crystal; space group; lab value; theory; remark; bulk modulus [GPa]
AlB2-type TaB2; -; bulk modulus = 336.3 GPa (AlB2-type hexagonal, powder, equation of state from high-pressure X-ray diffraction); GGA-PBEsol; -; 319
Bi2O3; P-421c, No. 114; bulk modulus = 38 GPa (powder, synchrotron X-ray diffraction in a diamond anvil cell); r2SCAN meta-GGA; -; 35
Pb2Si3O8; C2/m, No. 12; -; MACE-MPA-0 (machine-learned potential); -; 66
Mg2Al2O5; P63/mmc, No. 194; -; MACE-MPA-0 (machine-learned potential); -; 167
B4As3P; P-43m, No. 215; -; r2SCAN meta-GGA; -; 149
Pd3Pt2Fe3; R-3m, No. 166; -; EAM (force field); not the ground state; 195
WPt4; I4/m, No. 87; -; SevenNet-l3i5 (machine-learned potential); -; 287
ordered GaSb0.25As0.75; P63mc, No. 186; -; r2SCAN meta-GGA; -; 67
Mg2PbF6; P-31m, No. 162; -; PET-MAD-S 1.6 (machine-learned potential); -; 75
V5IrSi2; P-4m2, No. 115; -; PET-OMat-S (machine-learned potential); -; 208
Ge3Se; Cmcm, No. 63; -; GGA-PBEsol; -; 62
CrFe2Si3; Cmmm; -; DFT-LDA; doubtful: it relaxed to a cell whose proportions differ from the given one's by over 8%; 213
Co4Pd4PtRu4; I4/m, No. 87; -; PET-OMat-S (machine-learned potential); -; 186
ordered Ta1.5Nb1.5In; I4mm, No. 107; -; GGA-PBEsol; -; 163
In3VO7; R3m, No. 160; -; PET-MAD-S 1.6 (machine-learned potential); -; 103
ScS2; C2/m, No. 12; -; HSE06 hybrid DFT; -; 85